Q: What does AMSET (on HSE06's bands) give for silicon monoselenide (space group #62) (wavelength: 940, thickness: 600, diameter: 5, bias: 1.2, gap: HSE06, bands: hse06)?
A: The electron mobility in the photodiode is 61.8 cm²/Vs and the μh (photodiode) is 26.6 cm²/Vs.

Q: What does r2SCAN give for a (01-11)-oriented Mo3Nb4W2 surface (space group #164)?
A: The electron work function is 3.8 eV.

Task: estimate the r2SCAN result for RuSc5 (space group #65).
Answer: average volume per atom 21 Å³/atom

Task: estimate the r2SCAN, harmonic result for CPbTh2 (space group #166) (element: Pb).
Answer: min ω_opt(Γ) (r2SCAN, < 0 if imaginary) 49 cm⁻¹, ω_max(Γ) (r2SCAN, no LO-TO splitting) 382 cm⁻¹, minimum r2SCAN phonon frequency at cell-doubling zone-boundary points (negative if imaginary) 28 cm⁻¹, r2SCAN imaginary soft-mode frequency (most negative value, 0 if none) 0 cm⁻¹, maximum phonon frequency (r2SCAN) 397 cm⁻¹ and first moment of the normalized r2SCAN phonon density of states 154 cm⁻¹

Task: estimate the r2SCAN+rVV10 result for Ni2Si2Y (space group #139).
Answer: K0 149 GPa

Task: estimate the r2SCAN+U+rVV10 result for rhombohedral cuprous ferrite.
Answer: Γ_4ph/Γ_total of heat-carrying phonons at 300 K (r2SCAN+U, BTE) 20.1 % and mean free path at which the normalized cumulative κph reaches 0.5 at 300 K in r²SCAN+U BTE calculations 79.5 nm

Task: estimate the r2SCAN+rVV10 result for Ge2Te3 (space group #9).
Answer: average volume per atom 32 Å³/atom

Task: estimate the Boltzmann equation in r2SCAN+rVV10 result for MnS4Zn3 (space group #156) (remark: without scattering by spins).
Answer: highest-to-lowest directional ratio of lattice thermal conductivity κl at 300 K obtained by solving the BTE with r2SCAN force constants 1.25, lattice thermal conductivity along the least conductive direction at 300 K (BTE, r2SCAN) 16.64 W m-1 K-1 and average lattice thermal conductivity at 300 K (r2SCAN+rVV10) 19.43 W m-1 K-1

Task: estimate the HSE06 result for RhAs2 (space group P21/c) (temperature: 300).
Answer: BTE-predicted c-direction phonon thermal conductivity κph at 300 K in HSE06 34.59 W m-1 K-1

Task: estimate the r2SCAN+rVV10 result for rock-salt YTe (space group Fm-3m).
Answer: plasma frequency ωp along a 5.93 eV, ωp,b 5.93 eV, plasma frequency along the c axis 5.93 eV and maximum plasma frequency over all directions 5.93 eV

Q: What does r2SCAN give for melilite-type Be2O7SiY2?
A: The average volume per atom is 11 Å³/atom.
Experimentally, Be2O7SiY2 (P-421m) has a volume of 10.50 Å³/atom (diffraction).

Task: estimate the Boltzmann equation in r2SCAN result for Hg2MgTe3 (space group #44) (temperature: 300).
Answer: avg. lattice thermal conductivity (LTC) at 300 K with the r2SCAN meta-GGA 0.751 W m-1 K-1, lattice thermal conductivity along the least conductive direction at 300 K (BTE, r2SCAN) 0.58 W m-1 K-1, highest-to-lowest directional ratio of lattice thermal conductivity κl at 300 K obtained by solving the BTE with r2SCAN force constants 1.53, average frequency-normalised phonon linewidth at 300 K (Boltzmann transport, r2SCAN) 6.90 % and off-diagonal fraction κOD/κL at 300 K (BTE, r2SCAN) 10.64 %

Q: What does r2SCAN give for zinc-blende CdS (space group F-43m) (carriers: holes, per-atom: 0.1)?
A: The superconducting critical temperature Tc at a hole concentration of 0.1 per atom in r2SCAN is 0.0 K, the superconducting critical temperature Tc at a hole doping of 0.1 per atom (anisotropic theory, r2SCAN) is 0.0 K, the e-ph coupling parameter for 0.1 doped holes per atom using the r²SCAN functional is 0.16 and the ω_log (r2SCAN, 0.1 holes/atom) is 8.4 meV.

Task: estimate the r2SCAN result for a (0001)-oriented NSi3V5 surface (space group #193).
Answer: surface energy 2.5 J m⁻²

Task: estimate the r2SCAN result for O6SY2 (space group #19).
Answer: shear modulus of elasticity 76 GPa and elastic modulus 197 GPa

Task: estimate the r2SCAN+rVV10 result for the (10-1) surface of BeGeAsP (space group Cc) (remark: may be polar).
Answer: surface energy 1.3 J m⁻²

Task: estimate the r2SCAN result for HoIrSi3 (space group #107).
Answer: intermediate principal plasma energy normalized to the largest 1, solar absorptance of a flat surface 44 %, light transmittance τv of a layer of thickness 200 nm under daylight illumination 0.00 %, plasmonic FOM (−Re ε/Im ε) at 555 nm 0.00, reflectance R at λ = 555 nm 54 % and 555 nm reflectivity contrast between light polarizations 15 points

Task: estimate the r2SCAN+U result for gillespite-type CaCrO10Si4.
Answer: mean free path at which the normalized cumulative κph reaches 0.5 at 300 K in r²SCAN+U BTE calculations 2.6 nm and Γ_4ph/Γ_total of heat-carrying phonons at 300 K (r2SCAN+U, BTE) 28.1 %

Task: estimate the PBEsol, with HSE06's band energies result for 1T-zirconium disulfide (space group #164).
Answer: relative contribution of acoustic phonons to the resistivity for conduction electrons, to the nearest 5 per cent 10 %, electron momentum relaxation time 12 fs, μn from full matrix elements, maximum over axes 38 cm²/Vs, n-type Seebeck coefficient magnitude predicted by that model for 10¹⁸ carriers/cm³ 530 μV K⁻¹, n-type density-of-states effective mass from HSE06 bands 2.07 m₀ and in-plane electron mobility (ab plane) 38 cm²/Vs

Q: What does r2SCAN give for BaCaFeN2 (space group #12)?
A: The ρ is 4.41 g/cm3, the energy relative to the most stable decomposition products is 35 meV per atom and the cohesive energy (E_coh) is 4.43 eV atom⁻¹.

Q: What does r2SCAN give for B2FeMn (space group #11)?
A: The K0 is 234 GPa.

Task: estimate the PBEsol result for a (312)-oriented GeZr2 surface (space group #140).
Answer: surface energy 2.1 J m⁻²

Task: estimate the r2SCAN result for Nd2O11Te4 (space group #15).
Answer: r2SCAN Boltzmann-transport lattice thermal conductivity κl along the best-conducting direction at 300 K 2.93 W m-1 K-1

Q: What does r2SCAN+U give for CaO6Si2V (space group #15)?
A: The average volume per atom is 11 Å³/atom.

Q: What does r2SCAN+rVV10 give for NbScTc (space group #129)?
A: The ρ is 7.16 g/cm3, the energy relative to the most stable decomposition products is -15 meV per atom, the cohesive energy (E_coh) is 6.17 eV atom⁻¹ and the DOS(EF) is 0.54 per eV per atom.

Q: What does r2SCAN give for barium iodate (space group #15)?
A: The average volume per atom is 19 Å³/atom.

Q: What does r2SCAN give for Co5Fe11 (space group #123)?
A: The largest atomic magnetic moment is 2.92 Bohr magnetons, the volume magnetization μ0M is 2.47 T and the magnitude of the spin polarisation P at the Fermi energy is 33 %.

Task: estimate the PBEsol result for LiPd (space group #187).
Answer: phonon contribution to the resistivity at T = 300 K along the best-conducting axis 2.78 micro-ohm cm, resistivity anisotropy ρ_max/ρ_min 3.46, phonon-limited electrical resistivity at 77 K from the Ziman formula 0.55 micro-ohm cm, temperature coefficient of the phonon-limited resistivity at 300 K 0.370 % per K, Drude transport lifetime τtr at T = 300 K 33.6 fs and DFT-PBEsol intraband plasma frequency 6.32 eV

Task: estimate the Boltzmann transport at a constant relaxation time (r2SCAN's bands fitted to HSE06's, with spin-orbit coupling) result for Th2Se5 (space group Pbcn) (temperature: 600, bands: hse06, doping: 19).
Answer: thermoelectric power from the band structure alone for 10¹⁹ electrons/cm³ at 600 K -468 μV K⁻¹, m*_cond (10¹⁹ electrons/cm³, 600 K) 0.22 m₀, Nv*K* for 10¹⁹ electrons/cm³ at T = 600 K 26.1, maximum n-type power factor at 600 K (τ = 10 fs) 131.9 μW/(cm K²), peak thermoelectric power factor (PF) for electrons along the most favorable axis at 600 K with a constant relaxation time of 10 fs 201.0 μW/(cm K²) and thermoelectric power factor (PF) anisotropy ratio, best/worst axis, with electron doping optimized for the best axis (T = 600 K) 366.9

Task: estimate the r2SCAN result for As2Mg (space group #98).
Answer: K0 43 GPa

Q: What does r2SCAN give for Dy3AlS6 (space group Cmc21)?
A: The ρ is 5.17 g/cm3 and the energy relative to the most stable decomposition products is -10 meV per atom.

Task: estimate the anisotropic Eliashberg theory in r2SCAN result for BeHo6S5 (space group #12).
Answer: r2SCAN superconducting critical temperature from the anisotropic Eliashberg equations 0.0 K